Calculated properties

KMgP [P4/nmm] | DFT (r2SCAN) (remark: without LO-TO splitting) | top zone-centre optical mode 347 cm⁻¹
Ga1 In2 N3 [I4/mmm], same cell size and shape as Sc2GaN3 | DFT-PBEsol | hole effective mass m_h* harmonically averaged over directions 0.866 m₀ | G_VRH 142.8 GPa | Hill-averaged Young's modulus 364.6 GPa | elastic stiffness coefficient c11 468.1 GPa | elastic stiffness coefficient c12 164.8 GPa
C2 Si1 Ti3 [P63/mmc] | DFT-PBEsol | E_form -0.93 eV/atom
Pb2ZrTiO6 [P4mm], +2.4% biaxial strain in the (110) plane, other dimensions held | DFT-PBEsol | calculated bandgap 1.70 eV
orthorhombic KCNS | HSE06@PBE | calculated bandgap 5.24 eV
Co1 Cu1 Ti2 [P4/mmm], uniaxial strain ε = -1% along [100] | EAM (force field) | cell volume per atom 14.4 A^3/atom
Ge1 O8 Si2 Sn1 [Imm2], uniaxial strain ε = +1% along [010] | rSCAN | hole effective mass m_h* harmonically averaged over directions 1.400 m₀
H2 Ni1 O2 [P-3m1], P = 2 GPa | r²SCAN+rVV10 | ΔV/V_0 -2.604 %
Al1 Pb6 Sn1 Zr10 [P-31m] | DFT-PBEsol | D(E) averaged from about 0.4 eV below to about 0.4 eV above E_F 0.608 states/eV per atom
CdZnSeTe [R3m], -2.4% biaxial strain in the (10-10) plane | Stillinger-Weber (force field) | cell volume per atom 27.1 A^3/atom
ZrReS4 [P-6m2], at 2 GPa | rev-vdW-DF2 | D(E) averaged from about 0.2 eV below to about 0.2 eV above E_F 0.617 states/eV per atom
elemental manganese (Mn) [P4132] | MEAM (force field) | cell volume per atom 12.6 A^3/atom [experiment: Mn (I-43m): volume = 12.20 Å³/atom (diffraction)]
Cu2 Ni1 Sn1 [Amm2] | DFT-PBEsol | D(E) averaged from about 0.2 eV below to about 0.2 eV above E_F 0.435 states/eV per atom
Co1 Li2 S4 V1 [C2/m] | DFT-PBEsol | cell volume per atom 14.4 A^3/atom
MgZnO2 [Pmn21] | DFT-PBE | G_VRH 43.60 GPa | Hill-averaged Young's modulus 116.9 GPa
B3 N8 V3 [P-6] | PET-OMAD-S (machine-learned potential) | K_0 211 GPa
Cd1 Hg1 Te4 Zn2 [R3m] | PET-OMAD-S (machine-learned potential) | K_0 44 GPa
dipotassium tritelluride (K2Te3) [Pnma] | hybrid DFT (HSE06) (remark: doubtful: the k-points may have missed a band edge, or a crossing of bands) | calculated bandgap 1.40 eV
Bi1 Ge1 Mg10 [C2], P = 1.5 GPa | r²SCAN+D3(BJ) | D(E) averaged from about 0.4 eV below to about 0.4 eV above E_F 0.412 states/eV per atom
Au2CuSn3 [C2/m], +1.5% biaxial strain in the (001) plane | PET-MAD-S 1.6 (machine-learned potential) | cell volume per atom 21.8 A^3/atom
Ge1 Si1 [Imm2] | DFT-PBE | a-axis lattice constant 3.963 Å | lattice constant b 3.965 Å | c-axis length 27.95 Å | crystallographic density D_x 3.808 g/cm³ | nearest-neighbor distance averaged over all atoms 2.414 Å | shortest Si nearest-neighbor distance 2.386 Å
Bi2 In1 S6 Sb1 [R3m] | r²SCAN+rVV10 | hole effective mass m_h* harmonically averaged over directions 0.575 m₀
C1 N1 V2 [P4/mmm], biaxial ε_∥ = -1.6%, (110) plane | GFN1-xTB (tight binding) | lowest q = 0 optical phonon frequency ν_opt (minus sign if imaginary) 137.7 cm⁻¹
Co4 Ga1 Mn2 Si1 [R-3m] | DFT (r2SCAN) | net magnetization 1.14 Bohr magnetons per atom